First-principles data

beta-silicon(IV) bromide
functional: PET-MAD-S 1.6+D3(BJ) (machine-learned potential)
mean atomic volume: 33 A^3/atom
experiment: volume 33.91 Å³/atom (147 K, diffraction)

InAlO3 in Pm-3m
functional: r²SCAN
mean atomic volume: 10 A^3/atom

ordered Al0.5In0.5GaO3 in R3
functional: GGA-PBEsol
mean atomic volume: 10 A^3/atom

ordered Zr0.25Ti0.75Si0.5Ge0.5 in Pm, -1.6% equibiaxial strain in (010)
functional: r²SCAN
mean atomic volume: 16 A^3/atom